DFT results

formula, space group, case, theory, remark, result, measured
TiSeS, "P-3m1, #164", -, GFN1-xTB (tight binding), doubtful: it relaxed to a cell whose proportions differ from the given one's by over 8%, density of states within about 0.4 eV of the Fermi level 0.770 states/eV per atom, -
NiAg3Cu4, Cm, -, PW91, -, density of states within about 0.4 eV of the Fermi level 0.451 states/eV per atom, -
Pt3TeSe5, P3m1, -, r²SCAN+D3(BJ), -, density of states within about 0.4 eV of the Fermi level 0.269 states/eV per atom, -
HfTi2VO8, P-1, -, DFT (PBEsol), doubtful, density of states within about 0.4 eV of the Fermi level 0.280 states/eV per atom; spin polarisation near the Fermi level 92.23 %, -
Fe2TeO6, P42/mnm, -, DFT (PBE), not the ground state, density of states within about 0.4 eV of the Fermi level 0.484 states/eV per atom; spin polarisation near the Fermi level -41.55 %; largest spin moment on one atom 2.432 μB, "ordered moment 4.2 μB (tetragonal, for Fe, neutron diffraction)"
TaSiAs, P4/nmm, -, DFT (PBE), -, density of states within about 0.4 eV of the Fermi level 0.256 states/eV per atom, -
YFe2Si2, "I4/mmm, #139", "point defect Sb_Si, on 1 of 10 sublattice sites", AM05, doubtful, density of states within about 0.4 eV of the Fermi level 0.817 states/eV per atom, -
SnGe2CSi8, "Cm, #8", -, DFT (r2SCAN), -, density of states within about 0.4 eV of the Fermi level 0.076 states/eV per atom; highest zone-centre vibration of the computed cell 674.1 cm⁻¹, -
Ga5AlAs3Sb3, R3, "Pb substituting for Ga (site 3 of 3), 1 in 10", MS2, doubtful, density of states within about 0.4 eV of the Fermi level 0.154 states/eV per atom, -
B1 aluminium arsenide, -, "neutral point defect As_Al, 54-atom simulation cell", DFT (PBEsol), -, density of states within about 0.4 eV of the Fermi level 0.362 states/eV per atom, -
MgRuSn4, I4/mcm, "neutral Ru vacancy, 24-atom cell", DFT (PBEsol), -, density of states within about 0.4 eV of the Fermi level 0.373 states/eV per atom, -
CoCuAl4, "P4/mmm, #123", -, DFT (PBEsol), -, density of states within about 0.4 eV of the Fermi level 0.523 states/eV per atom, -
TiVSi4, "P2/c, #13", -, revPBE, -, density of states within about 0.4 eV of the Fermi level 0.385 states/eV per atom, -
Cu2SeTe, Pmm2, "Ag substituting for Cu (8-fold site), 1 in 16", DFT (r2SCAN), -, density of states within about 0.4 eV of the Fermi level 0.421 states/eV per atom, -
C15 Laves phase TaV2, -, -, DFT (PBE), doubtful, density of states within about 0.4 eV of the Fermi level 1.005 states/eV per atom, -
HfTi3N4, "Cmmm, #65", "point defect Zr_Ti (site 2 of 2), +1% (001) biaxial strain ({110} of the parent cubic lattice), 16.7% Zr-doped", DFT (PBEsol), -, density of states within about 0.4 eV of the Fermi level 0.399 states/eV per atom, -
Zr3CN2, P-3m1, "neutral Zr vacancy (next to 3 C and 3 N), 24-atom cell", DFT (PBEsol), -, density of states within about 0.4 eV of the Fermi level 0.183 states/eV per atom, -
B2 MgAu, -, -, DFT (PBEsol), -, density of states within about 0.4 eV of the Fermi level 0.282 states/eV per atom, -
ruthenia, "P42/mnm, #136", -, DFT (PBEsol), -, "density of states within about 0.4 eV of the Fermi level 0.638 states/eV per atom; Drude plasma energy (mean over directions) 3.639 eV; Drude plasma energy (in the basal plane) 3.635 eV; Drude plasma energy (along c) 3.648 eV; resistivity times mean free path, ρλ (mean over directions) 11.72 10⁻¹⁶ Ω m²; resistivity times mean free path, ρλ (in the basal plane) 12.05 10⁻¹⁶ Ω m²", "plasma energy 5.22 eV (Drude term of Drude-Lorentz fit, bulk), plasma energy 3.16 eV (in the basal plane, for light polarised along a, at 10 K and at room temperature, from optical reflectivity, on a single crystal)"
fcc nickel, -, "point defect Ru_Ni, on 1 of 27 sublattice sites", SCAN, -, density of states within about 0.4 eV of the Fermi level 1.082 states/eV per atom; spin polarisation near the Fermi level -68.20 %; largest spin moment on one atom 1.438 μB, -
WMoN2, "P3m1, #156", "neutral point defect C_i, 36-atom simulation cell", DFT (PBEsol), -, density of states within about 0.4 eV of the Fermi level 0.496 states/eV per atom, -
Pt3CuAl4, R3, "Sn substituting for Al (next to 1 Cu and 6 Pt), 12.5% Sn", DFT (r2SCAN), -, density of states within about 0.4 eV of the Fermi level 0.247 states/eV per atom, -
tetragonal lanthanum carbide, -, "point defect Ba_La, on 1 of 8 sublattice sites", DFT (PBE), -, density of states within about 0.4 eV of the Fermi level 0.311 states/eV per atom, -
Zn3SnTe4, "Pm-3m, #221", -, LDA (VWN), doubtful, density of states within about 0.4 eV of the Fermi level 0.264 states/eV per atom, -